Calculated properties

SbNS2Cl6 [Immm], pressurized to 6 GPa by rev-vdW-DF2 → V/N 20.8 Å3/atom [measured: SbNS2Cl6 (Immm) at ambient pressure: volume 26.22 Å³/atom (diffraction)]
HgInTeI [P3m1], -0.8% biaxial strain in the (0001) plane by LDA → V/N 34.1 Å3/atom